Computed values

CO2 [Pna21]
functional: PBEsol+D3
formation energy: -1.16 eV/atom

tetragonal PbCu2O2 [I4_1/amd]
functional: MACE-MPA-0 (machine-learned potential)
volume: 15.4 Å³/atom
expt.: PbCu2O2 (C2/c): volume 15.08 Å³/atom (diffraction)

cubic perovskite KTaO3, +3.6% shear strain between [001] and [110]
functional: HSEsol
remark: without LO-TO splitting
highest zone-center phonon: 564 cm-1
expt.: unstrained KTaO3 (Pm-3m): highest zone-centre phonon 543 cm⁻¹ (powder, 300 K, infrared reflectivity)

orthorhombic Ti3MoSi2 [Cmmm]
functional: PET-OMAD-S (machine-learned potential)
shear modulus (Hill average): 66.15 GPa
Young's modulus (Hill average): 173.8 GPa
Poisson's ratio (Hill average): 0.314
longitudinal speed of sound in a polycrystal: 6.609 km/s
transverse speed of sound in a polycrystal: 3.441 km/s
elastic Debye temperature: 468.5 K

Ga5P3Sb2 [R3m]
functional: optB88-vdW
volume: 24.7 Å³/atom

Cu2InBS4 [I-4]
functional: PET-OMAD-S (machine-learned potential)
shear modulus (Hill average): 34.78 GPa
Young's modulus (Hill average): 92.72 GPa
highest zone-centre vibration of the computed cell: 589.3 cm⁻¹
energy of mixing from CuInS2 and CuBS2 in the I-42d structure: 26.79 meV/atom
Poisson's ratio (Hill average): 0.333
longitudinal speed of sound in a polycrystal: 5.476 km/s

tetragonal BaPdRhGe2 [I-4m2]
functional: TPSS
density of states within about 0.2 eV of the Fermi level: 0.620 states/eV per atom

rhombohedral Lu2AsTe [R3m]
functional: GGA-PBEsol
formation energy: -1.35 eV/atom

trigonal Mn2FeHf3Sb6 [P-31m]
functional: WC
magnetic moment: 0.86 μB/atom

Fr2Rb2Cu3AgTe4 [Cm]
functional: r²SCAN
hole mass (harmonic mean over directions): 0.210 m_e
highest zone-centre vibration of the computed cell: 176.6 cm⁻¹
energy of mixing from FrRbAg2Te2 and FrRbCu2Te2 in the P-3m1 structure: 10.36 meV/atom

trigonal Ba3SrTa2O9 [P-3m1], -2% biaxial strain in the (0001) plane
functional: r²SCAN
lowest optical phonon at the zone centre (negative if imaginary): -81.16 cm⁻¹
mean electronic relative permittivity: 4.079
long-wavelength refractive index (mean over directions): 2.020
birefringence (extraordinary less ordinary index): -0.057

LiO8 [C2], -1.6% biaxial strain in the (001) plane
functional: r²SCAN
lattice constant a: 7.600 Å
lattice constant b: 5.916 Å
lattice constant c: 4.978 Å
density: 2.524 g/cm³
strain normal to the (001) plane: 0.398 %

orthorhombic SnCu [Cmcm]
functional: HSE12+SOC
density of states within about 0.2 eV of the Fermi level: 0.267 states/eV per atom
mean Fermi velocity: 12.89 10⁵ m/s

rhombohedral Se4O9 [R-3], -1% biaxial strain in the (0001) plane
functional: r2SCAN+D3(BJ)-ATM
energy relative to the unstrained cell: 0.766 meV/atom
mean in-plane stress, positive in tension: -0.964 GPa

monoclinic ordered Mg0.5Zn0.5O [C2/c]
functional: SevenNet-l3i5 (machine-learned potential)
formation energy: -1.88 eV/atom

monoclinic Na2SnCl4F2 [C2/m]
functional: GGA-PBEsol
mean electronic relative permittivity: 2.771
long-wavelength refractive index (mean over directions): 1.665

wurtzite InAs, -1.6% uniaxial strain along [0001]
functional: GGA-PBEsol
volume: 28.0 Å³/atom
expt.: unstrained InAs (F-43m): volume 27.79 Å³/atom (diffraction)

trigonal BaZrV2O8 [P-3m1]
functional: PBEsol+U
electron effective mass: 1.11 m_e

orthorhombic ordered Cs0.25K0.75Cl [Cmmm]
functional: PET-OMAD-S (machine-learned potential)
lowest optical phonon at the zone centre (negative if imaginary): 45.52 cm⁻¹

orthorhombic Ir2CuAgAl4 [C222]
functional: TPSS
density of states within about 0.2 eV of the Fermi level: 0.082 states/eV per atom

CaMgPd2Zn [I-4m2]
functional: r²SCAN
resistivity from phonons at 300 K (in the basal plane): 8.362 μΩ cm
resistivity from phonons at 300 K (along c): 7.826 μΩ cm
electron-phonon coupling constant λ: 0.202
electrons' mean free path at 300 K: 18.95 nm

ScInZr2C4 [Cmmm], on the lattice of ScInZr2N4
functional: r²SCAN
resistivity at 300 K: 27.1 μΩ cm

ScBi2S4Br [C2/m]
functional: BEEF-vdW
volume: 26.5 Å³/atom

triclinic HgGaBr4 [P-1]
functional: evGW0@PBEsol
theoretical band gap: 4.39 eV